ordered PbS0.5Se0.5 in R-3m, neutral S self-interstitial, calculated in a cell of 28 atoms; DFT (PBEsol); theoretical width of the largest electronic gap close to EF: 0.250 eV; theoretical energy gap between occupied and unoccupied states: 0.250 eV [experimental value: undoped PbS0.5Se0.5 (alloy, Fm-3m): band gap 0.33 eV (300 K)]
ordered W0.5Mo0.5O3 in Pc, vanadium replacing W, on 1 of 4 sublattice sites; revPBE (remark: doubtful: the cells may differ in a second way, such as a distortion that only some of them made, so their differences needn't come from the stated change); theoretical width of the largest electronic gap close to EF: 1.249 eV
NaGaS2 in I-42d, Mn replacing Na, on 1 of 8 sublattice sites; DFT (PBEsol); theoretical width of the largest electronic gap close to EF: 1.024 eV; theoretical energy gap between occupied and unoccupied states: 0.000 eV
In5AlAs4P2 in Pmm2, Si replacing In (site 2 of 3), on 1 of 10 sublattice sites; r2SCAN meta-GGA; theoretical width of the largest electronic gap close to EF: 0.453 eV; theoretical energy gap between occupied and unoccupied states: 0.000 eV
ZnCdSn2O6 in R3, In replacing Sn (site 2 of 2), on 1 of 8 sublattice sites; DFT (PBEsol); theoretical width of the largest electronic gap close to EF: 1.227 eV; theoretical energy gap between occupied and unoccupied states: 0.000 eV
As2S3, atomically thin sheet; HSE06@PBE; theoretical width of the largest electronic gap close to EF: 3.139 eV; theoretical energy gap between occupied and unoccupied states: 3.139 eV
InAu7O4 in C2/m, neutral O self-interstitial, calculated in a cell of 36 atoms; DFT (PBE); theoretical width of the largest electronic gap close to EF: 0.354 eV; theoretical energy gap between occupied and unoccupied states: 0.354 eV
ordered In0.5Ga1.5O3 in R3; DFT-LDA; theoretical width of the largest electronic gap close to EF: 2.380 eV; theoretical energy gap between occupied and unoccupied states: 2.380 eV [experimental value: In0.5Ga1.5O3 (alloy, monoclinic beta-Ga2O3 type (dominant), C2/m): band gap 4.55 eV (film)]
ordered Hf0.75Zr0.25O2 in I-42m, neutral Zr self-interstitial, calculated in a cell of 24 atoms; PBE0; theoretical width of the largest electronic gap close to EF: 2.743 eV; theoretical energy gap between occupied and unoccupied states: 1.953 eV
BiSbTe3 in P1, neutral Bi on the Sb site (site 3 of 3), calculated in a cell of 30 atoms; r²SCAN+D3(BJ); theoretical width of the largest electronic gap close to EF: 0.290 eV; theoretical energy gap between occupied and unoccupied states: 0.290 eV
WMoS2Se2 in P3m1; HSE06 hybrid DFT; theoretical width of the largest electronic gap close to EF: 1.201 eV; theoretical energy gap between occupied and unoccupied states: 1.201 eV [experimental value: WMoS2Se2 (alloy, P63/mmc): optical gap 1.74 eV (nanostructure, UV-Vis absorbance)]
cubic La2O3 in Ia-3, Ti substituting for La (site 2 of 2), 1 in 16; DFT-LDA; theoretical width of the largest electronic gap close to EF: 3.137 eV; theoretical energy gap between occupied and unoccupied states: 0.000 eV [experimental value: La2O3 (C-form, Ia-3): optical gap 5.6 eV (film, onset of strong absorption, UV absorption edge)]
ordered Ge0.25Si0.75O2 in P2/m; r²SCAN+rVV10; theoretical width of the largest electronic gap close to EF: 4.278 eV; theoretical energy gap between occupied and unoccupied states: 4.278 eV
YGa4AlN6 in Cm; r²SCAN+rVV10; theoretical width of the largest electronic gap close to EF: 2.557 eV; theoretical energy gap between occupied and unoccupied states: 2.557 eV
4H-SiC in P63mc, Al replacing Si (site 2 of 2), on 1 of 16 sublattice sites; PBE+D3; theoretical width of the largest electronic gap close to EF: 2.207 eV; theoretical energy gap between occupied and unoccupied states: 0.000 eV [experimental value: undoped SiC (4H polytype, P63mc): band gap 3.26 eV]
Ga2ScInO6 in R3, neutral Sc-site vacancy, calculated in a cell of 40 atoms; PBEsol0; theoretical width of the largest electronic gap close to EF: 2.808 eV; theoretical energy gap between occupied and unoccupied states: 1.413 eV; total spin magnetic moment of the cell: 3 Bohr magnetons; maximum site-projected spin moment: 0.635 Bohr magnetons
Ga2TeSe, neutral Ga-on-Se antisite in a sheet, 36-atom cell; HSEsol; theoretical width of the largest electronic gap close to EF: 0.900 eV; total spin magnetic moment of the cell: 1 Bohr magnetons; maximum site-projected spin moment: 0.151 Bohr magnetons
Li2Mn3NbO8 in C2/m, Mg replacing Mn (site 2 of 2), on 1 of 6 sublattice sites; DFT (PBE) (remark: doubtful: the moment doesn't fit the electron count, so bands are partly filled on this k-mesh); theoretical width of the largest electronic gap close to EF: 0.810 eV; theoretical energy gap between occupied and unoccupied states: 0.000 eV
ordered Sn0.5Si0.5C in P3m1, neutral Si-site vacancy (site 1 of 3), calculated in a cell of 36 atoms; DFT (PBEsol); theoretical width of the largest electronic gap close to EF: 0.426 eV; theoretical energy gap between occupied and unoccupied states: 0.000 eV
ZnAl6SnN8 in Pm, neutral N-site vacancy (site 3 of 6), calculated in a cell of 32 atoms; DFT (PBE) (remark: doubtful: the moment doesn't fit the electron count, so bands are partly filled on this k-mesh); theoretical width of the largest electronic gap close to EF: 2.070 eV; theoretical energy gap between occupied and unoccupied states: 0.000 eV
Lu2TaNbO8 in P2, neutral Lu-site vacancy (site 1 of 2), calculated in a cell of 24 atoms; DFT (PBE); theoretical width of the largest electronic gap close to EF: 3.063 eV; theoretical energy gap between occupied and unoccupied states: 0.072 eV
K2PdBr4 in P4/mmm, Cl replacing Br, on 1 of 16 sublattice sites; r2SCAN meta-GGA; theoretical width of the largest electronic gap close to EF: 1.991 eV; theoretical energy gap between occupied and unoccupied states: 1.439 eV [experimental value: undoped K2PdBr4 (P4/mmm): optical gap 1.82 eV (single crystal, 8 K, optical absorption)]
α-PbO2-type GeO2 in Pbcn, neutral O self-interstitial, calculated in a cell of 24 atoms; HSE06 hybrid DFT; theoretical width of the largest electronic gap close to EF: 3.374 eV; theoretical energy gap between occupied and unoccupied states: 3.374 eV [experimental value: undoped GeO2 (rutile, P42/mnm): band gap 4.68 eV (10 K, optical absorption)]
Cd2SeS in P-4m2; PW91; theoretical width of the largest electronic gap close to EF: 0.863 eV; theoretical energy gap between occupied and unoccupied states: 0.863 eV
NaCu3TiSe4 in P-43m, Mg replacing Na, on 1 of 4 sublattice sites; DFT (PBE); theoretical width of the largest electronic gap close to EF: 1.218 eV; theoretical energy gap between occupied and unoccupied states: 0.000 eV
ZrTiPd2Sn2 in P-4m2, Cu substituting for Pd, 12.5% Cu; WC; theoretical width of the largest electronic gap close to EF: 0.337 eV; theoretical energy gap between occupied and unoccupied states: 0.000 eV
Mo3S4SeTe in Cm; HSE06@PBE; theoretical width of the largest electronic gap close to EF: 1.290 eV; theoretical energy gap between occupied and unoccupied states: 1.290 eV
ordered Ge0.75Si0.25O2 in Cmmm, In replacing Ge (site 2 of 2), on 1 of 6 sublattice sites; r²SCANh; theoretical width of the largest electronic gap close to EF: 3.257 eV; theoretical energy gap between occupied and unoccupied states: 0.000 eV
ordered InSe0.5S0.5 in P3m1, neutral S on the Se site (site 2 of 2), calculated in a cell of 32 atoms; HSE06@PBE; theoretical width of the largest electronic gap close to EF: 1.165 eV; theoretical energy gap between occupied and unoccupied states: 1.165 eV
Li2TaPO6 in R3, Ru replacing P, on 1 of 4 sublattice sites; HSE06@PBE (remark: doubtful); theoretical width of the largest electronic gap close to EF: 2.395 eV; total spin magnetic moment of the cell: 3 Bohr magnetons; maximum site-projected spin moment: 1.893 Bohr magnetons
MgZn2O3 in P3m1, Au replacing Mg (site 1 of 2), on 1 of 6 sublattice sites; B3LYP; theoretical width of the largest electronic gap close to EF: 1.636 eV; theoretical energy gap between occupied and unoccupied states: 0.000 eV; total spin magnetic moment of the cell: 1 Bohr magnetons; maximum site-projected spin moment: 0.353 Bohr magnetons [experimental value: MgZn2O3 (alloy, P63mc): band gap 3.99 eV (film, optical transmission)]
MgZn3O4 in I-42m, Ga substituting for Zn (site 2 of 2), 1 in 12; DFT (PBE); theoretical width of the largest electronic gap close to EF: 1.143 eV; theoretical energy gap between occupied and unoccupied states: 0.000 eV [experimental value: MgZn3O4 (alloy, P63mc): band gap 3.83 eV (film, optical absorption)]